Computed values

Task: estimate the DFT-PBEsol result for Ca1 Zn5 in P6/mmm.
Answer: density of states within about 0.2 eV of the Fermi level 0.347 states/eV per atom, shear modulus (Hill average) 46.85 GPa, Young's modulus (Hill average) 115.8 GPa, elastic constant C11 120.5 GPa, elastic constant C12 42.49 GPa and elastic constant C13 40.67 GPa

Q: What does DFT-PBEsol give for N1 Ta1 W1 in P3m1?
A: The resistivity at 300 K is 35.4 μΩ cm.

Q: What does PET-OMAD-S (machine-learned potential) give for CsCl-type TiRu (at 9 GPa)?
A: The volume is 13.5 Å³ per atom.
In experiments on TiRu (Pm-3m) at ambient pressure, the volume is 14.47 Å³/atom (diffraction).

Task: estimate the DFT-PBEsol result for ilmenite-type MgSnO₃ in R-3.
Answer: mean electron mass 0.29 electron masses